DFT results

Within PBEsol, Ba3SrAg4Se6 (space group Cm) is found to have a volume per atom of 26.6 Å³/atom. Y3Au2Ga (space group P4/mmm) was studied in PBEsol, where its formation energy from the elements equals -0.79 eV per atom. Within PET-MAD-S 1.6 (machine-learned potential), Cd2Be3S3Se2 (space group R3m) is found to have an elastic stiffness coefficient c44 of 26.19 GPa, a Poisson's ratio from the Hill-averaged bulk and shear moduli of 0.296, an aggregate compressional wave velocity VP of 5.039 km/s, a transverse sound velocity vt of the polycrystalline aggregate of 2.713 km/s and a Debye characteristic temperature from elastic data of 334.9 K. NbNi5 (space group Cmmm) was studied in PBEsol, where its G_Hill equals 97.32 GPa, its E_VRH equals 255.9 GPa, its Poisson's ratio from the Hill-averaged bulk and shear moduli equals 0.315, its aggregate compressional wave velocity VP equals 6.195 km/s, its transverse sound velocity vt of the polycrystalline aggregate equals 3.221 km/s and its Debye characteristic temperature from elastic data equals 476.8 K. Within optB86b-vdW, TiNi2Al9 (space group P-1) is found to have a theoretical electronic band gap of 0.00 eV. InGa2PAs2 (space group P3m1) was studied in PET-MAD-S 1.6 (machine-learned potential), where its formation energy from the elements equals -0.40 eV per atom. zincblende aluminium arsenide was studied in LDA, where its theoretical lowest direct band-gap energy E_dir equals 1.781 eV. Measurements on it find a smallest direct gap of 3.0 eV (300 K). GaB2P2Sb (space group P3m1) was studied in PBEsol, where its softest optical mode frequency at q = 0 (negative if unstable) equals 84.23 cm-1. Sc2Ag3 (space group I4/mmm) was studied in r2SCAN, where its volume per atom equals 19.2 Å³/atom. Within PBEsol, Li2Sn2BrCl5 (space group P1) (remark: doubtful) is found to have a directionally averaged hole effective mass (harmonic mean) of 2.619 mₑ. Within r2SCAN, NaIrSe2 (space group R3m) is found to have an electron band mass of 0.30 mₑ. Within SOGGA11, IrCuAl2 (space group P-6m2) is found to have a volume per atom of 14.5 Å³/atom. Within PET-OMat-S (machine-learned potential), chalcopyrite CuBS2 is found to have a volume per atom of 14.2 Å³/atom. Within PBEsol, AlIn3P3Sb (space group Pm) (+1.2% uniaxial strain along [100]) is found to have a softest optical mode frequency at q = 0 (negative if unstable) of 41.39 cm-1. Within HSEsol, ordered InTe0.5Se0.5 (space group R3m) is found to have a theoretical lowest direct band-gap energy E_dir of 0.672 eV. Within evGW0@r2SCAN, B2NP (space group P-4m2) (-1.5% biaxial strain in the (110) plane) is found to have a theoretical lowest direct band-gap energy E_dir of 2.284 eV. TaIr (space group Pnma) was studied in PBEsol, where its volume per atom equals 15.9 Å³/atom. In experiments on TaIr (Pmma), the volume is 15.47 Å³/atom (diffraction). Mg2Cd2S3Te (space group Cmmm) was studied in MS-PBEl, where its volume per atom equals 21.5 Å³/atom. Y3CoAl3Si2 (space group P-62m) was studied in SevenNet-0 (machine-learned potential), where its softest optical mode frequency at q = 0 (negative if unstable) equals 88.70 cm-1. Within SG4, MgBe2SeS2 (space group Cc) (-1.2% uniaxial strain along [001]) is found to have a volume per atom of 17.4 Å³/atom. Within LDA, CdSnGeZnO4 (space group Pm) (remark: doubtful: the cell and its end members may not have kept one structure) is found to have an energy relative to the composition-weighted average of CdSn2ZnO4 and CdGe2ZnO4 in their Pm forms of 22.97 meV/atom. Sc4S3O3 (space group C2) was studied in HSE06, where its formation energy from the elements equals -2.86 eV per atom. CuCdI3 (space group C2/m) was studied in vdW-DF2, where its formation energy from the elements equals -0.68 eV per atom. Within MS-PBEl, WNbC2 (space group Amm2) (remark: doubtful: it includes the strain energy of another functional's geometry) is found to have a formation energy from the elements of -0.11 eV per atom.